We ran TASK on Mn3S12Sb4Sm2 in C2/m (r2SCAN-optimized structure) (remark: 4f levels left out) and found that its calculated least direct gap is 1.98 eV. In the lab, it shows an optical gap of 1.5 eV.

We ran PBEsol-1/2 on MoO7SeZn2 in P21 (r2SCAN-optimized structure) and found that its calculated least direct gap is 4.55 eV.

When BaY2ZnO5 in Pnma is calculated with r2SCAN0, the calculated least direct gap is 5.83 eV.

We ran optB88-vdW on Ba2O18Te3V4 in C2/c and found that its calculated least direct gap is 2.85 eV.

We ran vdW-DF-cx on trigonal Cl9Cs3Sb2 in P321 and found that its calculated least direct gap is 2.34 eV. In experiments on Cl9Cs3Sb2 (orthorhombic beta phase, Pnma), the optical gap is 2.98 eV (UV-vis diffuse reflectance).

We ran G₀W₀@r2SCAN, plus r2SCAN's shift by spin-orbit coupling on alpha-Cd3P2 (r2SCAN-optimized structure) and found that its calculated least direct gap is 0.44 eV. Experimentally, it has a band gap of 0.53 eV (300 K).

When calcite-type BGaO3 in R-3c (r2SCAN-optimized structure) is calculated with HLE17, the calculated least direct gap is 4.90 eV.

When Cl3HgTl in Pnma is calculated with B3LYP (remark: it relaxed far from the starting structure), the calculated least direct gap is 4.33 eV. Experiment gives it a band gap of 2.74 eV (single crystal, 292 K, optical absorption edge).

We ran r2SCAN0 on chalcopyrite AgInSe2 and found that its calculated least direct gap is 1.88 eV. In the lab, AgInSe2 (I-42d) shows a band gap of 1.18 eV.

When C2Sr-I is calculated with r2SCANh, the calculated least direct gap is 3.58 eV.

When B6Ca in Pm-3m is calculated with HSE06+D3, the calculated least direct gap is 0.33 eV. Experiment gives it a band gap of 1.15 eV (cubic hexaboride, single crystal, ARPES combined with RIXS and x-ray absorption).

We ran hybrid DFT (HSE06) on Ba2ClCsS4Sn in P21/c and found that its calculated least direct gap is 3.79 eV.